First-principles data

## SrNiAuZn2 (space group Cmcm)
HSE results
volume: 19.9 Å³/atom

## Mo4CoP (space group I422)
r2SCAN+SOC results
volume: 13.8 Å³/atom

## AgC2InZr4 (space group P-6m2, No. 187)
PET-MAD-S 1.6 (machine-learned potential) results
volume: 17.9 Å³/atom

## hexagonal BaBr2 (space group P-62m, No. 189)
MACE-MPA-0+D3(BJ) (machine-learned potential) results
volume: 33.6 Å³/atom
experiment: BaBr2 (Pnma): volume 33.90 Å³/atom (diffraction)